First-principles data

| crystal | symmetry | theory | result | experiment |
|---|---|---|---|---|
| GeReF8 | Amm2 | r2SCAN+rVV10 | computed min. direct gap 1.57 eV | - |
| tetragonal MgSn | P4/mmm | r2SCAN meta-GGA | ρ 5.06 g cm⁻³; energy above the lowest-energy combination of other phases 116 meV atom⁻¹; atomisation energy per atom 2.57 eV/atom; electronic density of states at the Fermi level N(E$_{F}$) 0.38 per eV per atom | - |
| orthorhombic Sr$_{4}$MnO$_{5}$ | Pmmm | r2SCAN meta-GGA | mean atomic volume 15.7 Å³/atom | - |
| orthorhombic KMnO2 | Pmmn | HSE06 hybrid DFT | computed min. direct gap 4.08 eV; ρ 3.93 g cm⁻³ | - |
| orthorhombic VMo$_{3}$Ni$_{2}$B$_{4}$ | Pmm2 | r2SCAN meta-GGA | mean atomic volume 10.0 Å³/atom | - |
| WC-type molybdenum mononitride | - | PET-MAD, harmonic (on a structure that the potential relaxed and DFT didn't) | lowest Γ-point optical phonon frequency from a machine-learned potential (negative if imaginary) 301 cm^-1; highest Γ-point phonon frequency without LO-TO splitting (machine-learning potential) 391 cm^-1; lowest phonon frequency at cell-doubling wavevectors from a machine-learning potential (negative if imaginary) 102 cm^-1; imaginary soft-mode frequency from an ML potential (most negative value, 0 if none) 0 cm^-1; phonon ω$_{max}$ (MLIP) 507 cm^-1; average phonon frequency from a machine-learning interatomic potential 292 cm^-1 | - |
| monoclinic CrNiRh | C2/c | r2SCAN meta-GGA | computed E$_{gap}$ 0.00 eV | - |
| orthorhombic Y$_{2}$Mg$_{4}$Ga$_{2}$Si | Pmc2$_{1}$ | r2SCAN meta-GGA | mean atomic volume 21.5 Å³/atom | - |
| orthorhombic CaZnAl | Pnma | r2SCAN meta-GGA | ρ 3.42 g cm⁻³; energy above the lowest-energy combination of other phases 0 meV atom⁻¹; atomisation energy per atom 2.72 eV/atom; electronic density of states at the Fermi level N(E$_{F}$) 0.46 per eV per atom | - |
| orthorhombic NaPrTc$_{2}$O$_{6}$ | Pmn2$_{1}$ | r2SCANh | formation energy -2.31 eV/atom | - |
| monoclinic LiAgAl$_{2}$S$_{4}$ | P2$_{1}$ | r2SCAN+rVV10 | mean atomic volume 20.3 Å³/atom | - |
| tetragonal LiBaYP$_{2}$ | I-4m2 | HSEsol | computed min. direct gap 1.21 eV; ρ 3.91 g cm⁻³ | - |
| rhombohedral Na$_{2}$TcI$_{6}$ | R-3 | r2SCAN+rVV10 | ρ 4.67 g cm⁻³; energy above the lowest-energy combination of other phases 28 meV atom⁻¹; atomisation energy per atom 2.70 eV/atom | - |
| Ba4FeO5 | Pmmm | r2SCAN+U | ρ 5.96 g cm⁻³; energy above the lowest-energy combination of other phases 32 meV atom⁻¹ | - |
| tetragonal potassium tetrachloroaurate (KAuCl4) | I4/mcm | DFT (PBE) | mean atomic volume 31.4 Å³/atom | KAuCl4 (P21/c): volume 27.61 Å³/atom (diffraction) |
| hexagonal Zr$_{3}$Ti$_{2}$Cu$_{3}$ | P6$_{3}$/mcm | r2SCAN meta-GGA | largest site-resolved magnetic moment 0.57 μ_B; spontaneous magnetization 0.00 T; absolute value of the spin polarization at E$_{F}$ 0.0 %; E(lowest non-FM order) − E(FM) -18 meV per magnetic atom | - |